formula & symmetry & case & functional & volume [Å3/atom] & experiment \\
\hline
orthorhombic Nb₂MoCN₂ & Amm2 & - & HSE06 & 10.6 & - \\
tetragonal hafnium monosulfide & I4₁md & - & MACE-MPA-0+D3(BJ) (machine-learned potential) & 16.8 & - \\
RbCd4P2As & P4/mmm & - & AM05 & 25.8 & - \\
cubic francium silver gallium fluoride Fr₂AgGaF₆ & Fm3̄m & (111) biaxial strain, ε = -0.75% & HSE06 & 18.1 & - \\
beta-zirconium monosilicide & - & - & PET-OMAD-S (machine-learned potential) & 17.3 & volume 17.49 Å³/atom (diffraction) \\
LaRuGe & P4/nmm & - & BLYP & 23.6 & - \\
tetragonal BaSrCa₂P₂O & I4mm & +1% axial strain in the [001] direction & LDA & 23.4 & - \\
orthorhombic lanthanum nickel aluminum silicide La₂Ni₈AlSi & Immm & - & SevenNet-0 (machine-learned potential) & 14.7 & - \\
orthorhombic W-Mo-Rh-Ag compound WMoRhAg & Pmmm & - & GAM & 15.7 & - \\
tetragonal barium titanium sulfide Ba₃Ti₂S₇ & I4/mmm & pressure: 0.5 GPa & PET-OMAD-S (machine-learned potential) & 23.2 & - \\
orthorhombic Zr-Ru-Cu compound Zr₄RuCu & Cmmm & - & LDA & 18.1 & - \\
triclinic Pd-Pt-In compound Pd₇PtIn₄ & P1̄ & - & SevenNet-0 (machine-learned potential) & 17.2 & - \\
orthorhombic Mn-Fe-Sn compound Mn₂FeSn₃ & Cmmm & - & LDA & 17.0 & - \\
rhombohedral niobium aluminum carbide Nb₂AlC & R3̄m & - & r2SCAN & 14.8 & - \\
orthorhombic vanadium hafnium molybdenum carbide VHf₂MoC₄ & Pmmm & - & PBEsol & 10.8 & - \\
trigonal vanadium molybdenum aluminum carbide V₃Mo₃Al₂C₄ & P3̄m1 & - & PET-OMat-S (machine-learned potential) & 11.8 & - \\
rhombohedral Ca-Cu-Zn-Al compound CaCuZnAl & R3m & - & vdW-DF3-opt2 & 19.5 & - \\
Mg2Zn2STe3 & Pm & - & PET-OMat-S (machine-learned potential) & 29.3 & - \\
monoclinic Sn₂Si₃Ge₃ & Pm & -1% axial strain in the [001] direction & PBEsol & 24.1 & - \\
rhombohedral BaB₂GeO₆ & R3̄ & -0.75% axial strain in the [0001] direction & MACE-MPA-0 (machine-learned potential) & 12.1 & - \\
monoclinic Sn₂Te₂S & C2/m & - & LDA & 27.2 & - \\
monoclinic PbZn₂CdSe₂Te₂ & Cm & - & r2SCAN & 29.3 & - \\
cubic Ca-Ag-Au compound Ca₂AgAu & Fm3̄m & - & r2SCAN & 24.2 & - \\
TaVGa & Imma & +1% biaxial strain in the (100) plane & r2SCAN & 15.3 & - \\
triclinic Zn₂Sn₂AsBi₂Sb & P1 & - & r2SCAN & 31.3 & - \\
tetragonal Sr-Ta-Ir compound SrTaIr & P4/nmm & - & r2SCAN & 25.7 & - \\
trigonal titanium copper boride TiCuB & P3̄m1 & - & r2SCAN+rVV10 & 11.4 & - \\
LaYTe2N6 & Amm2 & - & r2SCAN & 15.3 & - \\
tetragonal magnesium mercury zinc sulfide Mg₂HgZn₂S₅ & I4̄m2 & pressure: 1.5 GPa & r2SCAN+rVV10 & 21.3 & - \\
LaAuGe2 & R-3m & - & r2SCAN & 22.0 & - \\
Mg3CdPt4In4 & P-43m & - & r2SCAN & 21.2 & - \\
orthorhombic Cu₂SnSeTe₂ & Cmc2₁ & - & PBEsol & 26.2 & - \\